Computed values

At the HSE level, Sr2TeBr2 (P-3m1) shows an a-axis length of 4.696 angstrom, a cell length c of 10.04 angstrom, a density of 4.007 g/cm^3, an average nearest-neighbor distance ⟨dNN⟩ of 3.133 angstrom and a closest atom–atom distance of 3.080 angstrom.

According to r²SCAN, Al substituting for Cd (next to 1 Se and 3 Te) in Cd3ZnSeTe3 (Pmm2) (1 in 12) has an a-axis length of 4.466 angstrom, a unit cell dimension b of 8.976 angstrom, a cell length c of 6.342 angstrom, a ⟨d⟩ from the doped site to its 4 NNs of 2.611 angstrom and a change in average atomic volume of -0.220 %.

At the r²SCAN level, Rh12CoNi3 (P4/mmm) shows an a-axis length of 3.751 angstrom and a cell length c of 14.95 angstrom.

At the r²SCAN level, TaTi4C5 (I4/m) shows an a-axis length of 6.889 angstrom and a cell length c of 4.360 angstrom.

According to GGA-PBEsol, GaAl4PSb4 (Cm) has an a-axis length of 7.345 angstrom, a unit cell dimension b of 21.29 angstrom and a cell length c of 4.255 angstrom.

According to r²SCAN+D3(BJ), TaPt2SSe5 (Cm) has an a-axis length of 18.37 angstrom, a unit cell dimension b of 3.600 angstrom, a cell length c of 5.950 angstrom, a density of 8.427 g/cm^3, an average nearest-neighbor distance ⟨dNN⟩ of 2.465 angstrom and a β angle of the conventional unit cell of 91.72 °.

According to r²SCAN, Ba2Zn (I4/mmm) has an a-axis length of 4.146 angstrom and a cell length c of 15.24 angstrom.

At the r²SCAN level, Sc3CoIn2 (P4/mmm) shows an a-axis length of 3.281 angstrom, a cell length c of 11.25 angstrom, a density of 5.806 g/cm^3, an average nearest-neighbor distance ⟨dNN⟩ of 2.931 angstrom and a closest atom–atom distance of 2.758 angstrom.

According to GGA-PBEsol, a film, in (001) orientation, of AgBS2 (around 9 Å in thickness, indices relative to the ordered structure's axes) has an a-axis length of 5.818 angstrom, a unit cell dimension b of 5.818 angstrom, an average nearest-neighbor distance ⟨dNN⟩ of 1.973 angstrom and a vertical height h between the lowest and highest atoms of 8.483 angstrom.

According to r²SCAN, V15SiAl8C8 (P3m1) has an a-axis length of 5.762 angstrom and a cell length c of 13.14 angstrom.

According to r²SCAN, YPd2Si2 (I4/mmm) has an a-axis length of 4.131 angstrom and a cell length c of 9.941 angstrom. In experiments on it, a = 4.128, c = 9.857 Å (powder, X-ray diffraction).

According to r²SCAN, Zr5Ru6Al (C2/m) has an a-axis length of 7.890 angstrom, a unit cell dimension b of 13.66 angstrom and a cell length c of 4.546 angstrom.

According to HSE, Tl3AgH4 (Imm2) has an a-axis length of 5.711 angstrom, a unit cell dimension b of 7.863 angstrom, a cell length c of 6.561 angstrom, a density of 8.172 g/cm^3, an average nearest-neighbor distance ⟨dNN⟩ of 2.043 angstrom and a mean Tl–neighbor distance (3 nearest neighbors) of 2.454 angstrom.

At the r²SCAN level, AuGeAs2 (I-42d) shows an a-axis length of 5.841 angstrom and a cell length c of 11.13 angstrom.

At the GGA-PBEsol level, Zn7Ga3 (P-1) shows an a-axis length of 3.821 angstrom, a unit cell dimension b of 5.115 angstrom, a cell length c of 8.106 angstrom, a density of 7.274 g/cm^3, an average nearest-neighbor distance ⟨dNN⟩ of 2.554 angstrom and a closest atom–atom distance of 2.549 angstrom.

At the r²SCAN level, In_Ge in Li2ZnGeS4 (Pc) (substitution level 1/4) shows an a-axis length of 6.310 angstrom, a unit cell dimension b of 6.551 angstrom, a cell length c of 10.09 angstrom, a ⟨d⟩ from the doped site to its 4 NNs of 2.449 angstrom and a change in average atomic volume of 1.626 %.

At the r²SCAN level, Cu_Cd (site 1 of 2) in BeCd3Te4 (I-42m) (substitution level 1/15) shows an a-axis length of 6.294 angstrom, a cell length c of 12.54 angstrom, a ⟨d⟩ from the doped site to its 4 NNs of 2.629 angstrom and a change in average atomic volume of -1.658 %.

At the r²SCAN level, Sr2AsCl (R-3m) shows an a-axis length of 4.513 angstrom and a cell length c of 21.29 angstrom.

At the GGA-PBEsol level, Sr2Co2O5 (Cm) shows an a-axis length of 7.500 angstrom, a unit cell dimension b of 16.12 angstrom and a cell length c of 5.300 angstrom.

At the r²SCAN level, Ca3Au2Zn2Sb4 (P-3m1) shows an a-axis length of 4.586 angstrom and a cell length c of 15.55 angstrom.

At the GGA-PBEsol level, Al_Fe in Fe3Se4 (R-3) (substitution level 1/12) shows an a-axis length of 9.023 angstrom, a cell length c of 10.25 angstrom, a ⟨d⟩ from the doped site to its 9 NNs of 2.566 angstrom and a change in average atomic volume of 1.465 %.

According to r²SCAN, LaPtGe2 (P2_1/m) has an a-axis length of 4.430 angstrom, a unit cell dimension b of 4.432 angstrom, a cell length c of 8.897 angstrom, a density of 9.407 g/cm^3, an average nearest-neighbor distance ⟨dNN⟩ of 2.692 angstrom and a mean Pt–neighbor distance (5 nearest neighbors) of 2.514 angstrom.

At the r²SCAN level, Mg2Cd3STe4 (Imm2) shows an a-axis length of 4.516 angstrom, a unit cell dimension b of 22.60 angstrom, a cell length c of 6.312 angstrom, a density of 4.785 g/cm^3, an average nearest-neighbor distance ⟨dNN⟩ of 2.682 angstrom and an average distance between each Mg atom and its closest neighbour of 2.453 angstrom.

At the r²SCAN level, Ni_Si in Sc5Si3 (P6_3/mcm) (substitution level 1/12) shows an a-axis length of 7.873 angstrom, a cell length c of 5.822 angstrom, a ⟨d⟩ from the doped site to its 11 NNs of 2.923 angstrom and a change in average atomic volume of -0.331 %.